DFT results

Within HSE06, LuAgTe2 (space group P3m1) is found to have a calculated least direct gap of 2.48 eV.
Within VASP (PBE), arsenic on the Ge(111) surface strained by +0.5% is found to have a grafting energy of 0.0310 eV per site, an ionisation potential of 4.77 eV and an electron affinity of 4.71 eV.
InP with 10^16.5 beryllium dopant atoms per cubic centimetre, synthesized at 1000 °C with the anion share set to 0.93 was studied in our DFT code (r2SCAN) (remark: in holes, at the solubility limit), where its log10 of the doping limit per cm³ equals 18.00.
Within our DFT code (r2SCAN), SnSe with 10^18.9 sodium dopant atoms per cubic centimetre, synthesized at 550 °C with the anion share set to 1 is found to have a log10 of the holes per cm³ of 20.13, a log10 of the compensating charge per cm³ of 14.27 and a supersaturation of -0.356 eV.
Within VASP (PBE, half hole), the H<sub>2</sub>N–Si(NH)–CH<sub>2</sub>–Si–OH dimer on a +0.5% strained surface is found to have a N 1s shift of 0.57 eV and a Si 2p shift of the right atom of 1.09 eV.
CeAuSb (space group P63/mmc) was studied in r2SCAN+rVV10, where its volume equals 26 Å³ per atom.
Within PBEsol interface lineup with HSE06 oxide band edges, the WC/HfO<sub>2</sub>(1.4 nm)/SiO<sub>2</sub>(0.4 nm) MOS structure whose oxygen plane contains 3 N is found to have an effective work function of 4.33 eV.
PtPb<sub>3</sub> (space group R-3, #148) was studied in r2SCAN, where its volume equals 28 Å³ per atom.
Within r2SCAN, the H<sub>i</sub> defect in Pr<sub>3</sub>Pd<sub>6</sub>Ga<sub>2</sub> (space group Im-3m, #229) (remark: 4f moments left out) is found to have a binding energy of one added H atom of 0.97 eV, a volume that one added H atom takes up of -3.6 Å³ and a change of the cell's net moment with one H atom added of 0.00 μB.
Within r2SCAN, RbPd<sub>2</sub>As<sub>2</sub> (space group I4/mmm, #139) is found to have a calculated band gap of 0.0 eV.
Al-doped 4H-SiC (N_Al = 10^19.95 cm⁻³, T<sub>growth</sub> = 1900 °C, anion share = 1) was studied in HSE06 defect energies with charge correction, where its acceptor level equals 0.213 eV.
NaLiTe (space group Pnma, #62) was studied in r2SCAN, where its formation energy equals -1.2 eV per atom.
Within DD-r2SCANH with spin-orbit coupling, LiTlO<sub>2</sub> (space group R-3m, #166) is found to have an excess of the least direct gap over the band gap by DD-r2SCANH of 0.13 eV.
Within DD-RSH-CAM with spin-orbit coupling, cubic Ag<sub>3</sub>PO<sub>4</sub> is found to have a calculated excess of the least direct gap over the band gap by DD-RSH-CAM of 0.14 eV.
YTi<sub>6</sub>Rh<sub>3</sub> (space group Pmma, #51) was studied in r2SCAN, where its density equals 6.64 g/cm³, its energy above competing phases equals 26 meV/atom, its cohesive energy equals 5.43 eV/atom and its states at Fermi level equals 0.73 per eV per atom.
In the lab, GaAlO3 (alloy, R-3c) shows a band gap of 6.45 eV (film, XPS energy-loss onset). Within HSE06, monoclinic GaAlO<sub>3</sub> is found to have a calculated least direct gap of 5.20 eV.
PtPbBi (space group P213) was studied in r2SCAN+rVV10, where its volume equals 25 Å³ per atom.
Experimentally, LuMg (Pm-3m) has a volume of 25.33 Å³/atom (diffraction). Within r2SCAN, B2 LuMg (space group Pm-3m) is found to have a volume of 26 Å³ per atom.
Within r2SCAN, BaSr(CO<sub>3</sub>)<sub>2</sub> (space group P2<sub>1</sub>/m, #11) is found to have a density of 4.08 g/cm³, an energy above competing phases of 5 meV/atom and a cohesive energy of 6.06 eV/atom.
When BiOCl (P4/nmm) is measured, the density is 7.7 g/cm³ (298 K). tetragonal BiOCl was studied in optB86b-vdW, where its density equals 7.68 g/cm³.
ilmenite-type TiSnO<sub>3</sub> was studied in vdW-DF-cx, where its formation energy equals -2.4 eV per atom.
the (112) YPaO<sub>4</sub> surface (space group I4<sub>1</sub>/amd, #141) was studied in r2SCAN+rVV10, where its ionization potential equals 6.7 eV.
Within our DFT code (PBE), the Rh<sub>3</sub>Ag overlayer on Ir(111) is found to have a d-band centre of -1.84 eV, a lowest exchange energy with the second layer of 0.22 eV, an overpotential of oxygen reduction of 1.43 V, an overpotential of hydrogen evolution of 0.44 V and a dissolution potential of 0.61 V.
The (210) surface of TaO(AsO4) (space group Pnma) was studied in r2SCAN, where its surface energy equals 1.1 J/m².